{"formula": "hexagonal Cu1 La3 Se7 Sn1", "sg": "#173", "xc": "DD-RSH-CAM", "theoretical band gap [eV]": 2.52}
{"formula": "RhPdZn2", "sg": "P4/mmm", "xc": "WC", "theoretical band gap [eV]": 0.00}
{"formula": "zinc aluminate spinel", "case": "-2.25% uniaxial strain along [110], other dimensions held", "xc": "DFT (r2SCAN)", "theoretical band gap [eV]": 4.84}
{"formula": "tetragonal ordered Sc0.5In0.5N", "sg": "#141", "case": "at 5 GPa", "xc": "hybrid DFT (HSE06)", "theoretical band gap [eV]": 2.63}
{"formula": "Nb6Cr", "sg": "C2/m", "case": "-1% uniaxial strain along [100]", "xc": "HSE12s", "theoretical band gap [eV]": 0.00}
{"formula": "Rh2In3", "sg": "P-3m1", "case": "-2.4% uniaxial strain along [0001], other dimensions held", "xc": "HISS", "theoretical band gap [eV]": 0.00}
{"formula": "A15 V3Pt", "xc": "HISS", "theoretical band gap [eV]": 0.00, "experimental value": "band gap 0 eV (a metal, no gap)"}
{"formula": "rhombohedral ordered Ga0.5Al0.5O", "sg": "#166", "case": "+2.4% uniaxial strain along [1-100]", "xc": "hybrid DFT (HSE06)", "remark": "doubtful", "theoretical band gap [eV]": 0.59}
{"formula": "In4NPAs2", "sg": "P3m1", "case": "+1.5% biaxial strain in the (10-10) plane", "xc": "DFT (r2SCAN)", "theoretical band gap [eV]": 0.00}
{"formula": "trigonal C3 Nb4 V2", "sg": "#157", "xc": "hybrid DFT (HSE06)", "theoretical band gap [eV]": 0.00}
{"formula": "rhombohedral nickel carbide", "case": "-1% biaxial strain in the (10-10) plane", "xc": "DFT (r2SCAN)", "theoretical band gap [eV]": 0.00}
{"formula": "GeSiC2", "sg": "P-4m2", "case": "at 4 GPa", "xc": "GW (G₀W₀@r2SCAN)", "theoretical band gap [eV]": 2.40}
{"formula": "tetragonal yttrium niobate", "sg": "#141", "case": "on the lattice of YVO4", "xc": "r2SCAN+D3(BJ)-ATM", "theoretical band gap [eV]": 4.77, "experimental value": "unstrained YNbO4 (C2/c): band gap 4.1 eV (powder, absorption edge and luminescence excitation)"}
{"formula": "AgCuSb", "sg": "F-43m", "case": "-4.5% biaxial strain in the (001) plane", "xc": "hybrid DFT (HSE06)", "theoretical band gap [eV]": 0.00}
{"formula": "MgCd2Zn2Te5", "sg": "I-4m2", "xc": "hybrid DFT (HSE06)", "theoretical band gap [eV]": 2.05}
{"formula": "tetragonal Ag2 Ru1 Sc2", "sg": "#139", "xc": "DFT (LDA)", "theoretical band gap [eV]": 0.00}
{"formula": "monoclinic Be1 Mg1 N3 P1", "sg": "#8", "xc": "DFT (LDA)", "theoretical band gap [eV]": 3.84}
{"formula": "BaTiMnBi2O", "sg": "Pmmm", "xc": "hybrid DFT (HSE06)", "remark": "doubtful", "theoretical band gap [eV]": 0.00}
{"formula": "trigonal Ca2 Cd1 O3", "sg": "#164", "xc": "hybrid DFT (HSE06)", "theoretical band gap [eV]": 3.69}
{"formula": "YAlO3", "sg": "P3m1", "xc": "hybrid DFT (HSE06)", "theoretical band gap [eV]": 4.38}
{"formula": "trigonal Dy1 Mn2 O6", "sg": "#162", "xc": "PBEsol+DMFT", "remark": "4f levels left out", "theoretical band gap [eV]": 0.00}
{"formula": "Fe2Mn2Al", "sg": "R-3m", "xc": "DFT (PBEsol)", "theoretical band gap [eV]": 0.00}
{"formula": "rhombohedral Cl6 In2 La1 Na1", "sg": "#146", "xc": "evGW@r2SCAN", "theoretical band gap [eV]": 7.51}
{"formula": "monoclinic Ag2 Au1 Mg3 Pd6", "sg": "#12", "case": "+1.6% biaxial strain in the (001) plane, other dimensions held", "xc": "MVS", "theoretical band gap [eV]": 0.00}
{"formula": "trigonal Ag1 In3 La2", "sg": "#156", "xc": "AM05", "theoretical band gap [eV]": 0.00}
{"formula": "trigonal Cu2 P2 Zr1", "sg": "#164", "case": "+3% uniaxial strain along [0001]", "xc": "hybrid DFT (HSE06)", "theoretical band gap [eV]": 0.00}
{"formula": "monoclinic Ac1 K2 La1 Se4", "sg": "#10", "xc": "DSH", "theoretical band gap [eV]": 3.92}
{"formula": "K6B2AsP3", "sg": "P1", "xc": "DFT (r2SCAN)", "theoretical band gap [eV]": 2.00}
{"formula": "rhombohedral ordered Hg0.75Mg0.25Se", "sg": "#160", "xc": "hybrid DFT (HSE06)", "theoretical band gap [eV]": 0.38}
{"formula": "NaAgLiRhH6", "sg": "F-43m", "xc": "HISS", "theoretical band gap [eV]": 4.20}
{"formula": "monoclinic Ba1 Cu2 Ga1", "sg": "#12", "xc": "HISS", "theoretical band gap [eV]": 0.00}
{"formula": "tetragonal K1 Li1 O1", "sg": "#129", "xc": "TPSS", "theoretical band gap [eV]": 2.85}